1. high-pressure clinoenstatite (MgSiO3) (C2/c), -0.75% biaxial strain in the (001) plane: rigid-ion Morse (force field) (remark: without LO-TO splitting) highest optical phonon frequency at Γ 1006 cm-1 [observed: unstrained MgSiO3 (R-3): highest zone-centre phonon 802 cm⁻¹ (powder, 293 K, Raman spectroscopy)]
2. Pb<sub>2</sub>CGe (#186): LDA (VWN) DOS within ~0.2 eV of E<sub>F</sub> 0.333 states/eV per atom
3. Cu<sub>4</sub>PtCa (#187): r2SCAN electrical resistivity at 300 K 8.6 micro-ohm cm
4. Rb2SrCd2O4 (C2/m), on the lattice of Rb2BaCd2O4: r2SCAN nearest-neighbor distance averaged over all atoms 2.362 Å, mean bond length between the Sr site and its 6 nearest neighbours 2.619 Å
5. Al2 Bi1 Sb1 Te4 (P2/m, no. 10), 3 GPa: LDA DOS within ~0.2 eV of E<sub>F</sub> 0.424 states/eV per atom
6. downeyite (SeO<sub>2</sub>), [110]–[001] shear strain: +1.5%: SevenNet-0+D3(BJ) (machine-learned potential) strain energy per atom -0.552 meV/atom, shearing stress -0.006 GPa
7. Pt<sub>3</sub>Ti<sub>2</sub>ZrSi<sub>3</sub> (#156), biaxial ε<sub>∥</sub> = +1%, (0001) plane: SCAN+rVV10 volume per atom 17.4 Å³ per atom
8. Hg<sub>5</sub>SSe<sub>4</sub> (#139): LDA DOS within ~0.2 eV of E<sub>F</sub> 0.481 states/eV per atom
9. Hg<sub>4</sub>SSe<sub>2</sub>Te (#115), fixed Cd<sub>4</sub>SSe<sub>2</sub>Te cell: r2SCAN nearest-neighbor distance averaged over all atoms 2.648 Å, mean bond length between the Hg site and its 4 nearest neighbours 2.676 Å
10. eta-Sn<sub>4</sub>Au (#68), uniaxial strain ε = +1.5% along [100]: PBEsol (remark: without LO-TO splitting) highest optical phonon frequency at Γ 139 cm-1
11. Mg2ZnP2 (P3m1): GLLB-SC calculated minimum direct band gap 2.297 eV
12. Bi<sub>2</sub>YLa (#166), biaxial ε<sub>∥</sub> = +1%, (10-10) plane: r2SCAN minimum optical phonon frequency ω<sub>min</sub> at the Γ point (imaginary modes negative) 80.36 cm-1
13. Sn<sub>6</sub>Si<sub>5</sub>Ge (#8): PBEsol (remark: doubtful: it relaxed to a cell whose proportions differ from the given one's by over 8%) formation enthalpy 0.09 eV/atom
14. InAl3P2Sb2 (Amm2): HSE06 highest Γ-point phonon frequency of the simulation cell 379.2 cm-1
15. N (#194), under 0.5 GPa pressure: DD-PBE0 calculated minimum direct band gap 14.14 eV [observed: N2 (Pa-3): optical gap 8.5 eV (film, 6 K, VUV absorption)]
16. CoPdHfSi<sub>2</sub> (#119): HSE06 calculated energy gap 0.00 eV
17. Hf3TiPd2 (P4mm): r2SCAN crystallographic density D<sub>x</sub> 11.94 g/cc, nearest-neighbor distance averaged over all atoms 2.831 Å, unit cell dimension a 3.223 Å, c-axis lattice parameter 10.66 Å, mean bond length between the Ti site and its 14 nearest neighbours 3.033 Å
18. Ge<sub>2</sub>Pb<sub>5</sub>C (#25): SOGGA formation enthalpy 0.43 eV/atom
19. LuBaO<sub>6</sub>Cl (#149): WC hole effective mass (harmonic mean over directions) 3.457 m₀
20. AuCs<sub>4</sub>HCl<sub>2</sub> (#10), uniaxial strain ε = +0.5% along [010]: HSE06 distance from gold to the furthest atom in its first coordination sphere 3.594 Å, ⟨ε<sub>⊥</sub>⟩ -0.159 %
21. Sc<sub>2</sub>O<sub>3</sub> (#12): PBEsol minimum optical phonon frequency ω<sub>min</sub> at the Γ point (imaginary modes negative) 100.0 cm-1, average ε<sub>∞</sub> 4.674, directionally averaged long-wavelength refractive index 2.162 [observed: Sc2O3 (Ia-3): electronic permittivity 4 (square of refractive index), refractive index 1.994 (at 589 nm)]
22. Al<sub>3</sub>PtNb<sub>2</sub> (#156): vdW-DF-cx (remark: doubtful: it includes the strain energy of another functional's geometry) formation enthalpy -0.22 eV/atom
23. YMg<sub>2</sub>Si<sub>2</sub> (#123), biaxial ε<sub>∥</sub> = -1.6%, (001) plane: PBEsol minimum optical phonon frequency ω<sub>min</sub> at the Γ point (imaginary modes negative) 156.5 cm-1
24. Na<sub>2</sub>KCsC<sub>4</sub> (#25): PBEsol average ε<sub>∞</sub> 2.959, directionally averaged long-wavelength refractive index 1.720
25. AgHg₂ScSe₃S (Cm, monoclinic), lattice fixed to that of AgHg₂GaSe₃S: GW (G0W0@r²SCAN) calculated energy gap 1.64 eV
26. PdCu<sub>2</sub>Ir<sub>2</sub> (#166): HSE03 volume per atom 13.5 Å³ per atom
27. As<sub>2</sub>SSe<sub>2</sub> (#166), biaxial ε<sub>∥</sub> = -3%, (0001) plane: r²SCAN+D3(BJ) volume per atom 21.2 Å³ per atom
28. RhRu<sub>2</sub> (#139): PBEsol (remark: doubtful) total EPC strength λ 0.500
29. ZrHf<sub>3</sub>O<sub>8</sub> (#121): MS0 mixing enthalpy with respect to P42/nmc HfO<sub>2</sub> and P42/nmc ZrO<sub>2</sub> 0.832 meV/atom
30. Pd5Zn (Cmmm): r2SCAN formation enthalpy -0.25 eV/atom
31. Bi<sub>2</sub>Co<sub>2</sub>VTi (#115): BLYP DOS within ~0.2 eV of E<sub>F</sub> 0.605 states/eV per atom, spin polarization near the Fermi level 97.40 %, largest single-site spin moment (m<sub>max</sub>) 1.487 μB
32. PtFe<sub>2</sub> (#65): PBEsol net magnetization 1.89 μ_B/atom